First-principles data

PET-OMat-S (machine-learned potential) predicts that ZrRu7 (Fm-3m) has a lowest zone-center optical phonon frequency (negative if imaginary) of 13.45 cm^-1.
HSE06 hybrid DFT predicts that Sn2NbVO8F2 (Cm) has a density of 4.023 g/cm³, a mean nearest-neighbour (NN) spacing of 1.836 Å, a cell length a of 9.000 Å, a lattice constant b of 6.852 Å, a lattice parameter c of 8.542 Å and a lattice angle β of the conventional cell of 120.9 deg.
r2SCAN meta-GGA predicts that Ti<sub>2</sub>Co<sub>2</sub>Cu<sub>2</sub>InAl (P-4m2) has a density of electronic states g(E) within roughly 0.2 eV on either side of the Fermi level of 0.869 states/eV per atom.
HSE06 hybrid DFT gives U<sub>2</sub>Ta (P6/mmm) an E<sub>form</sub> of -0.03 eV per atom.
MACE-MPA-0 (machine-learned potential) predicts that ordered MnIn<sub>0.2</sub>Al<sub>0.8</sub> (P4/mmm) has a bulk modulus B of 124 GPa.
In the lab, ZnTe (zincblende, F-43m) at ambient pressure shows a hole mass of 0.68 m_e (300 K). TASK predicts that zinc telluride (P6<sub>4</sub>22) (P = 4 GPa) has a hole effective mass m<sub>h</sub>* harmonically averaged over directions of 0.331 m0.
rigid-ion Morse (force field) predicts that magnesium orthostannate (C2/m) ([100] axis strained uniaxially by -0.75%) has a cell volume per atom of 11.6 Å3/atom.
GGA-PBEsol predicts that Ti<sub>3</sub>Ga<sub>4</sub> (Immm) ([100] axis strained uniaxially by +2%) has a density of electronic states g(E) within roughly 0.2 eV on either side of the Fermi level of 0.524 states/eV per atom, a total energy per atom referenced to zero strain of 1.999 meV atom⁻¹ and a σ (uniaxial, tension positive) of 2.426 GPa.
GGA-PBEsol predicts that Ga<sub>2</sub>BPAs<sub>2</sub> (Imm2) (under biaxial strain of +3% in the (001) plane) has a cell volume per atom of 19.1 Å3/atom.
SevenNet-0 (machine-learned potential) predicts that Cr<sub>4</sub>Al<sub>23</sub> (P6<sub>3</sub>/mmc) has a shear modulus (VRH average) of 20.88 GPa, a VRH-averaged elastic modulus E of 58.12 GPa, a C<sub>11</sub> of 119.3 GPa, a C<sub>12</sub> of 74.81 GPa, a C<sub>13</sub> of 72.23 GPa and a C<sub>33</sub> of 130.2 GPa.
HSE06 hybrid DFT predicts that Hg2Sn2TeSSe2 (Cm) has a density of electronic states g(E) within roughly 0.2 eV on either side of the Fermi level of 0.132 states/eV per atom.
PET-OMat-S (machine-learned potential) predicts that IrCo<sub>2</sub>CuAl<sub>4</sub> (R-3m) (remark: without LO-TO splitting) has a highest phonon wavenumber at q = 0 (without LO–TO splitting) of 345 cm^-1.
r2SCAN+D3(BJ) predicts that C<sub>16</sub>H<sub>4</sub>F<sub>6</sub>P<sub>2</sub>O<sub>2</sub> (P-1) (remark: doubtful) has a hole effective mass m<sub>h</sub>* harmonically averaged over directions of 2.501 m0.
MACE-MPA-0 (machine-learned potential) predicts that MoMn<sub>3</sub>S<sub>4</sub> (P-43m) has a shear modulus (VRH average) of 4.60 GPa, a VRH-averaged elastic modulus E of 12.93 GPa, a C<sub>11</sub> of 47.81 GPa, a C<sub>12</sub> of 10.70 GPa, a C<sub>44</sub> of 0.80 GPa and a Poisson's ratio (Voigt–Reuss–Hill average) of 0.407.
Experimentally, unstrained Fe3Ga (Pm-3m) has a volume of 12.67 Å³/atom (diffraction). DFT-LDA gives L12 Fe<sub>3</sub>Ga ([111] axis strained uniaxially by -0.75%) a cell volume per atom of 11.1 Å3/atom.
r2SCAN meta-GGA gives In2GaP2As (Immm) (at 10 GPa) a cell length a of 3.671 Å, a lattice constant b of 5.258 Å, a lattice parameter c of 11.36 Å, a density of 6.606 g/cm³ and a mean nearest-neighbour (NN) spacing of 2.583 Å.
PET-OMat-S+D3(BJ) (machine-learned potential) predicts that Cd<sub>5</sub>Zn<sub>2</sub>S<sub>6</sub>Se (R3m) has an E<sub>form</sub> of -0.69 eV per atom.
GGA-PBEsol predicts that CrNbCN (P4/mmm) (under biaxial strain of +0.8% in the (001) plane) has a density of electronic states g(E) within roughly 0.4 eV on either side of the Fermi level of 0.384 states/eV per atom, a largest on-site spin moment of 2.364 Bohr magnetons, a total energy per atom referenced to zero strain of 2.258 meV atom⁻¹ and a half-trace of the in-plane stress tensor (compression negative) of 4.769 GPa.
r2SCAN meta-GGA gives GaAl<sub>7</sub>P<sub>2</sub>As<sub>6</sub> (Pm) (under biaxial strain of +1% in the (100) plane) a hole effective mass m<sub>h</sub>* harmonically averaged over directions of 0.293 m0, a total energy per atom referenced to zero strain of 1.987 meV atom⁻¹ and a half-trace of the in-plane stress tensor (compression negative) of 1.437 GPa.
PBEsol+DMFT gives Fe<sub>2</sub>NiSi (P4/mmm) a maximum long-time d-shell magnetic moment in the paramagnetic phase of 1.672 Bohr magnetons and a largest equal-time local magnetic moment of any d shell of 2.256 Bohr magnetons.
In the lab, IrGe (B13, MnP type, Pnma) shows a band gap of 0 eV (a metal, no gap). DFT-LDA gives IrGe (P6<sub>3</sub>/mmc) a computed energy gap of 0.00 eV.
MACE-MPA-0 (machine-learned potential) gives KLuO<sub>2</sub> (P6<sub>3</sub>/mmc) (P = 5 GPa) a cell volume per atom of 14.7 Å3/atom.
mTASK gives a sheet of Al2Si2P3Br3 (remark: doubtful) an EA of 2.54 eV.
GGA-PBEsol gives TbPtP (F-43m) a cell volume per atom of 20.2 Å3/atom.